Computed values

Crystal; Symmetry; System; observed; Method; Remark; Result
tetragonal HgSe4SnTl2; #121; start: r²SCAN; band gap = 1.26 eV; G0W0@r2SCAN; -; "smallest direct energy gap from single-shot GW with r²SCAN orbitals and eigenvalues 1.54 eV; energy of the minimum direct gap above Eg in r²SCAN-based G₀W₀ 0.08 eV"
orthorhombic PtRbSn2; #63; neutral vacant Sn site, μ_Sn at the Sn-rich limit; -; r2SCAN+rVV10; -; energy of formation 1.28 eV
hexagonal CuPrSi; #194; -; -; r2SCAN meta-GGA; -; E_f -0.66 eV atom⁻¹
hexagonal FO12Ra5V3; #176; -; -; r2SCAN+rVV10; -; "crystallographic density Dx 6.32 g/cm3; formation energy ΔEcp relative to the most competing phases 16 meV/atom; E_coh 5.96 eV atom⁻¹"
alpha-As2Se3(0 1 0) surface; -; -; -; r2SCAN+rVV10; -; surface energy 0.18 J/m²
triclinic NaC5H2O5N3·2H2O; #2; -; -; HSE06 hybrid DFT; -; V/N 12.5 A^3/atom
hexagonal CGa2Mo2; #194; -; bulk modulus = 139 GPa (synchrotron X-ray diffraction in a diamond anvil cell); DFT (PBEsol); -; B0 167 GPa
Nb6OsAl; Pm-3; (100) surface; -; r2SCAN meta-GGA; on the Nb2Al side of (100), with the saddle 0.69 eV below the gas; dissociative adsorption barrier of gas-phase H2O (r2SCAN) 0.00 eV